DFT results

## orthorhombic Al2GaMn3 (#65)
DFT (r2SCAN) results
majority-minus-minority spin polarisation of the current: 0.00 %
lowest plasma frequency ω_p along any direction: 2.86 eV
ω_p (maximum over directions): 5.06 eV
product of bulk resistivity and electron mean free path: 17.1 10⁻¹⁶ Ω m²
ρ_0λ along the optimal transport axis: 10.3 10⁻¹⁶ Ω m²
(ρλ)_max (worst axis): 27.6 10⁻¹⁶ Ω m²

## monoclinic AlN3SiSr (#9)
DFT (r2SCAN) results
bulk elastic modulus: 172 GPa

## orthorhombic Ga3Th2Zn (#69)
DFT (r2SCAN) results
atomic volume: 22.2 Å^3/atom

## monoclinic CdGeO3 (#15)
DFT (r2SCAN) results
modulus of rigidity: 40 GPa
Young's modulus: 108 GPa

## FeB-type SiTi (211) surface
DFT (r2SCAN) results
surface energy σ: 1.85 J m⁻²

## Ta4W (I4/m)
DFT-PBEsol results
mass per unit volume: 17.50 g/cm^3
decomposition energy (negative if stable): 0 meV per atom
DOS at E_F: 1.05 per eV per atom

## tetragonal Al16GeSe8Si7 (#82)
r²SCANh results
enthalpy of formation: -0.40 eV atom⁻¹

## tetragonal GePd2 (101) surface (#139)
DFT (r2SCAN) results
surface energy σ: 0.96 J m⁻²

## cubic La3O6Sc (#206)
DFT (r2SCAN) results
atomic volume: 16.6 Å^3/atom

## LiYNi2Ge2 (Pmc21)
DFT (r2SCAN) results
magnetization M: 0.00 μB per atom

## tetragonal Ir3Ti4W (100) surface (#139), slab: large
DFT (r2SCAN) results
OH adsorption energy (r2SCAN): -2.40 eV

## orthorhombic F11Hf2Nd (100) surface (#72)
DFT (r2SCAN) results
E_ads of CO (this calculation's functional): -0.46 eV

## AgTeSe (P2/c)
r²SCAN+rVV10 results
atomic volume: 25.7 Å^3/atom

## cubic ordered Mg0.75Cd0.25Te (#215)
DD-r²SCANH with spin-orbit coupling results
bandgap difference (lowest direct − fundamental, DD-r2SCANH): 0.00 eV

## monoclinic C3Mg2 (#12), helium interstitial
DFT (r2SCAN) results
He binding energy (one added atom): -1.72 eV
relaxation volume of one He interstitial: 7.6 Å^3
He-induced change in net cell magnetic moment (one atom added): 0.00 μ_B

## Hf2CuSi2 (C2/m)
DFT (r2SCAN) results
calculated band gap E_g: 0.00 eV

## orthorhombic O6PbSrTi2 (#38), neutral missing oxygen atom
r²SCAN+U results
vacancy-induced Δμ_tot: 0.00 μ_B

## trigonal F48K8Li8Pb7Si (#149)
PBE0 results
magnetization M: 0.00 μB per atom

## trigonal Tc2TlZr3 (11-22) surface (#164)
DFT (r2SCAN) results
electron work function: 3.49 eV

## rock-salt TaC (Fm-3m), (100) surface, sites: 1
RPA, on RPBE's structures results
ΔE_ads of CO at the RPA level: -0.57 eV

## monoclinic Ba4Pt (100) surface (#10)
r²SCAN+rVV10 results
surface energy σ: 0.32 J m⁻²

## Ca12V7MoO32 (P1), element: Mo
r²SCAN, initial state alone results
site-averaged Mo 3d5/2 BE (initial-state approximation): 229.71 eV
maximum Mo 3d5/2 BE difference between sites (initial-state estimate): 0.00 eV

## monoclinic LiRu8Si16 (#12), without spin polarization
DFT (r2SCAN) results
enthalpy of formation: -0.47 eV atom⁻¹

## β-CuSCN (R3m)
hybrid DFT (HSE06) results
calculated band gap E_g: 3.53 eV
experimental value: band gap 3.6 eV (beta, hexagonal (rhombohedral), powder, UV-visible absorption)